DFT results

BrIMoO2 [Cc] by r2SCAN+rVV10 => cell volume per atom 23.5 A^3/atom
chromium hafnium tin oxide (CrHfSnO6) [P-31c] by r2SCAN+U => cell volume per atom 11.1 A^3/atom
zirconium iron arsenide (Zr2Fe12As7) [Pm] by r²SCAN => cell volume per atom 14.2 A^3/atom
barium nickel plutonium sulfide (BaNiPuS3) [Cmcm] by r²SCAN => cell volume per atom 22.9 A^3/atom
C5H5NO2 [P212121] by r2SCAN+rVV10 => cell volume per atom 9.4 A^3/atom; vs measured: volume 10.00 Å³/atom (298 K, diffraction)
Pd6Cu2B [Fm-3m] by r²SCAN => cell volume per atom 13.8 A^3/atom
ordered Ba0.3Sr0.4Ca0.3 [Pm] by r²SCAN => cell volume per atom 56.4 A^3/atom
ordered CuI0.5Br1.5 [Pm] by r2SCAN+rVV10 => cell volume per atom 26.7 A^3/atom
rubidium scandium chromium selenide (Rb3ScCr2Se6) [C2/m] by r2SCAN+rVV10 => cell volume per atom 25.3 A^3/atom
Cm(OH)2Cl [P21/m] by r²SCAN => cell volume per atom 12.5 A^3/atom
Mg-Ag compound MgAg5 [R32] by r²SCAN => cell volume per atom 17.4 A^3/atom
Ca-Bi compound CaBi5 [Cmmm] by r2SCAN+rVV10 => cell volume per atom 30.8 A^3/atom